DFT results

| Formula | Space group | Case | Theory | Remark | Result | expt. |
|---|---|---|---|---|---|---|
| NiSO4·H2O | No. 15 | - | AM05 | in its own antiferromagnetic order | magnetic moment 0.0 μB per atom | - |
| LaB4 | P4/mbm | - | revTPSS | - | formation energy -0.6 eV per atom | - |
| rutile nickelous fluoride | No. 136 | - | revTPSS | - | spin moment of Ni 1.65 μB | ordered moment 2 μB (tetragonal, for Ni, 23 K) |
| Hf2SnC MAX phase | P63/mmc | - | B3LYP | - | formation energy -0.7 eV per atom | - |
| zircon-type lutetium(III) phosphate | - | - | vdW-DF-cx | - | bulk modulus 157 GPa | bulk modulus 169.3 GPa (Hill average of elastic constants measured by Brillouin scattering) |
| spinel silver orthomolybdate | - | - | revPBE+D3 | D3 may have made this false | volume 15 Å³ per atom | volume 14.45 Å³/atom (298 K, diffraction) |
| barium bismuth indium selenide Ba2BiInSe5 | No. 36 | - | BEEF-vdW | - | calculated least direct gap 1.21 eV | - |
| L12 FePd3 | - | - | PBE+D3 | - | formation energy -0.1 eV per atom | formation enthalpy -63.99 kJ/mol (high-temperature direct synthesis calorimetry) |
| rock-salt europium sulphide | - | - | r²SCAN | - | formation energy -2.5 eV per atom | formation enthalpy -443.5 kJ/mol |
| melilite-type dicalcium magnesium disilicate | - | - | PBE0 | - | calculated least direct gap 7.49 eV | - |
| red bronze KMo3O9 | C2/m | - | r²SCAN | - | lattice constant a 14.592 Å; lattice constant b 7.662 Å; cell angle β 92.53 degrees | - |
| V5Si3 | I4/mcm | - | r2SCAN+rVV10 | - | volume 13 Å³ per atom | volume 13.21 Å³/atom (diffraction) |
| dolomite calcium magnesium dicarbonate | No. 148 | - | B3LYP | - | formation energy -2.3 eV per atom | formation enthalpy -2324.5 kJ/mol, or -2.4092 eV/atom (dolomite, 298 K) |
| α-tellurium(IV) oxide | - | at the r²SCAN equilibrium geometry | an optimally tuned hybrid with spin-orbit coupling | - | calculated least direct gap 4.55 eV | smallest direct gap 3.79 eV (alpha-TeO2 (paratellurite), powder, diffuse reflectance spectroscopy) |
| vacancy-ordered double perovskite cesium hexabromostannate(IV) | - | - | vdW-DF-cx | - | volume 35 Å³ per atom | - |
| V6O13 (hexavanadium tridecaoxide) | No. 12 | - | r2SCAN+rVV10 | - | volume 11 Å³ per atom | volume 11.49 Å³/atom (diffraction) |
| seligmannite (PbCuAsS3) | - | - | r²SCAN | - | cohesive energy 3.46 eV per atom | - |
| LuMnO3 | P63cm | - | r²SCAN | - | bulk modulus 171 GPa | - |
| rock-salt KBr | Fm-3m | - | PBE0 | - | Debye temperature 172 K | Debye temperature 174 K (near absolute zero) |
| Cs2Ba3(P2O7)2 | P212121 | - | LAK | - | formation energy -2.9 eV per atom | - |
| Ca1 Fe1 O6 Si2 | No. 15 | - | vdW-DF2 | - | lattice constant a 10.089 Å; lattice constant b 9.128 Å; lattice constant c 5.326 Å; cell angle β 104.04 degrees | a = 9.851, b = 9.021, c = 5.252 Å (powder XRD, on the paper's own axes) |
| L12 Mn3Ir | No. 221 | - | r2SCAN+D3 | - | formation energy -0.4 eV per atom | - |
| MoI2 | Cmce | - | revTPSS | it relaxed far from the starting structure | magnetic moment 0.0 μB per atom | - |
| Cs2 P2 Se6 Sn1 | No. 14 | - | r2SCAN+D3 | - | lattice constant a 10.096 Å; lattice constant b 12.803 Å; lattice constant c 11.318 Å; cell angle β 94.36 degrees | - |